Simulation summary

MnGe in P4/mmm by DFT (r2SCAN) → formation energy per atom -0.03 eV/atom
monoclinic Pd2AuGaO5 in P21/m by r²SCAN+rVV10 → atomic volume 12.5 Å³ per atom
cubic palladium(II) oxide in Fm-3m by DFT (r2SCAN) → atomic volume 11.5 Å³ per atom [measured: PdO (P42/mmc): volume = 12.23 Å³/atom (diffraction)]
cubic CuFeRh4O8 in F-43m by r²SCAN+U → crystal density 7.05 g cm⁻³
monoclinic BaGa2GeSiO8 in C2/c, non-spin-polarized by DFT (r2SCAN) → crystal density 4.22 g cm⁻³, cohesive energy of the solid 5.49 eV/atom
cubic Co5Ni3 in Pn-3m, u: 6.6, double counting: fixed, bands: pbesol, kelvin: 600 by PBEsol+DMFT at 600 K with U = 6.6 eV and a fixed double counting, paramagnetic → Eg (DMFT, paramagnetic) 0.0 eV, DMFT mass enhancement 1/Z 3.88, γ per formula unit (DMFT) 422.2 mJ/(mol K²), maximum persistent local moment μ_loc (one Cartesian component, paramagnetic DMFT) 1.33 μ_B, maximum root-mean-square z component of the instantaneous local moment in DMFT 1.78 μ_B
Sr4Co3RuO12 in I41/a by r²SCAN+U (remark: the magnetic order is undecided) → max. atomic moment 2.70 μ_B, saturation magnetization 0.64 T, absolute DOS spin polarization at EF 100 %, ferromagnetic stabilization energy relative to the lowest competing magnetic order 4 meV per magnetic atom
monoclinic CeFeAl3Si in P21/m by DFT (r2SCAN) → G 58.9 GPa, Young's modulus E 143 GPa